First-principles data

With r2SCAN meta-GGA, we obtain for YCu3Te3 (space group R-3) an electronic permittivity by r2SCAN of 11.87.
With r2SCAN meta-GGA, we obtain for CsWOF5 (space group Imm2, No. 44) an electronic permittivity by r2SCAN of 1.91.
With r2SCAN meta-GGA, we obtain for RbP3O8 (space group C2, No. 5) an electronic permittivity by r2SCAN of 2.01.
With r2SCAN meta-GGA, we obtain for CsPt2O3 (space group R-3m) an electronic permittivity by r2SCAN of 5.52.
With r2SCAN meta-GGA, we obtain for LuBiO4 (space group I-4m2) an electronic permittivity by r2SCAN of 4.64.
Calculations on Li2AgI3 (space group P-3m1, No. 164) with r2SCAN meta-GGA yield an electronic permittivity by r2SCAN of 4.55.
With r2SCAN meta-GGA, we obtain for KAlH4 (space group C2/c, No. 15) an electronic permittivity by r2SCAN of 2.61.
With r2SCAN meta-GGA, we obtain for BeGa2S4 (space group I-42m, No. 121) an electronic permittivity by r2SCAN of 5.50.
Calculations on CaF2 (space group Fm-3m) with r2SCAN meta-GGA yield an electronic permittivity by r2SCAN of 2.18. In the lab, it shows an electronic permittivity of 2.04.
Calculations on CaCO3 (space group P212121) with r2SCAN meta-GGA yield an electronic permittivity by r2SCAN of 2.64. Experiment gives CaCO3 (R-3c) an electronic permittivity of 2.63 (in the basal plane, infrared reflectance).
Calculations on LaI3 (space group Cmcm, No. 63) with r2SCAN meta-GGA yield an electronic permittivity by r2SCAN of 5.05.
Calculations on Mg2H(BH4)3 (space group Cc, No. 9) with r2SCAN meta-GGA yield an electronic permittivity by r2SCAN of 2.16.